DFT results

compound & space group & system & theory & remark & top zone-centre optical mode [cm^-1] & lab value \\
\hline
Sc$_{2}$In$_{3}$Al$_{3}$N$_{8}$ & Cmm2 & - & DFT-PBE & without LO-TO splitting & 675 & - \\
omega-Ti & - & at a pressure of 4 GPa & MEAM (force field) & without LO-TO splitting & 266 & - \\
OsRu$_{3}$Sb$_{8}$ & C2/m & - & DFT-PBEsol & without LO-TO splitting & 245 & - \\
Hf$_{2}$PtNiGe$_{2}$ & P-4m2 & +1% (001) biaxial strain & PET-MAD-S 1.6 (machine-learned potential) & without LO-TO splitting & 236 & - \\
Cd3Se4 & C2/m & - & MACE-MPA-0 (machine-learned potential) & without LO-TO splitting & 248 & - \\
half-Heusler LiZnAs & F-43m & - & vdW-DF-C09 & without LO-TO splitting & 373 & - \\
zincite (ZnO) & - & - & DFT-PBE & without LO-TO splitting & 511 & highest zone-centre phonon 552 cm⁻¹ (the silent B1 mode, at 10 K, by inelastic neutron scattering, on a single crystal) \\
GeSi$_{3}$O$_{8}$ & C2/m & - & DFT-PBEsol & without LO-TO splitting & 898 & - \\